DFT results

Sn₂Pb₃Si₃ (space group Cmm2, orthorhombic), (001) plane strained biaxially by +1%
functional: PET-MAD-S 1.6 (machine-learned potential)
volume: 31.3 Å³/atom

Co₃Al₂Ge₂ (space group Immm, orthorhombic), (100) plane strained biaxially by -1%
functional: r2SCAN
lattice constant a: 3.891 Å
lattice constant b: 3.953 Å
lattice constant c: 11.39 Å
density: 7.128 g/cm³
mean distance to the nearest neighbour: 2.377 Å
shortest distance from Al to its first shell of neighbours: 2.387 Å

NaFeO₃ (space group R-3, rhombohedral)
functional: PBEsol
lowest optical phonon at the zone centre (negative if imaginary): 182.9 cm⁻¹

Hf2NbRu2Cu (space group P4mm)
functional: HSE06
volume: 16.3 Å³/atom

MgZrN₂ (space group R-3m, rhombohedral), (0001) plane strained biaxially by +1%
functional: r2SCAN
strain normal to the (0001) plane: -0.370 %

Ba3As2P4N8O6 (space group P-1), -2.4% uniaxial strain along [001]
functional: r²SCAN+SOC
volume: 13.6 Å³/atom

CsNaS (space group P4₂/mmc, tetragonal)
functional: LDA
volume: 33.9 Å³/atom
experiment: CsNaS (P4/nmm): volume = 30.43 Å³/atom (diffraction)

AuIn₂Ag₂Sb (space group R-3m, rhombohedral)
functional: optPBE-vdW
volume: 25.1 Å³/atom

FeAu₂Cu (space group P4/mmm, tetragonal)
functional: r2SCAN
volume: 14.8 Å³/atom

MgMn₂Hg₂Te₅ (space group Imm2, orthorhombic), in the MgCd₂Hg₂Te₅ lattice
functional: r2SCAN
largest spin moment on one atom: 4.605 μB

NbSnS₂Se₂ (space group P-3m1, trigonal), (0001) plane strained biaxially by +2.4%
functional: HSE06+D3(BJ)
computed band gap: 0.00 eV

Ag2In (space group Cmcm), +1.5% biaxial strain in the (001) plane
functional: PBEsol
remark: doubtful: the k-mesh, or the interpolation on it, may be too coarse
lowest optical phonon at the zone centre (negative if imaginary): 66.92 cm⁻¹

Sc₄Co (space group I4/m, tetragonal), (100) plane strained biaxially by +1%
functional: PBEsol
computed band gap: 0.00 eV

NaSr₂SbO (space group P4/mmm, tetragonal)
functional: MACE-MPA-0 (machine-learned potential)
volume: 25.0 Å³/atom

Pb6SnTe7 (space group R-3m)
functional: LDA (VWN)
computed smallest direct gap: 0.582 eV

NiSbO₂ (space group C222₁, orthorhombic)
functional: MACE-MPA-0 (machine-learned potential)
remark: doubtful: it relaxed to a cell whose proportions differ from the given one's by over 8%; without LO-TO splitting
highest zone-center phonon frequency: 520 cm-1

Si₇C (space group Pm, monoclinic)
functional: LDA (VWN)
density of states within about 0.2 eV of the Fermi level: 0.083 states/eV per atom

Ga₃P₂As (space group I-4m2, tetragonal), -3% (001) biaxial strain, out-of-plane dimension fixed
functional: DD-r²SCANH
computed band gap: 1.91 eV

BiSc₂AlN₄ (space group Pmmm, orthorhombic)
functional: r2SCAN
volume: 12.0 Å³/atom

TaV₃ (space group Fm-3m, cubic)
functional: PBEsol
phonon-limited resistivity at 300 K: 27.2 μΩ cm

MnNi₇ (space group Fm-3m, cubic), (001) plane strained biaxially by -2.25%
functional: PBEsol+SOC
net magnetic moment: 0.95 μB/atom

Li₂ReBr₄Cl₂ (space group P-1, triclinic)
functional: PBEsol
remark: not the ground state; doubtful
mean electron effective mass: 1.70 m_e

BeCdSe2 (space group Cm), -2.25% biaxial strain in the (010) plane
functional: PBE0
computed smallest direct gap: 3.401 eV

LaTiO (space group P4/nmm, tetragonal)
functional: BLYP
remark: doubtful
volume: 18.8 Å³/atom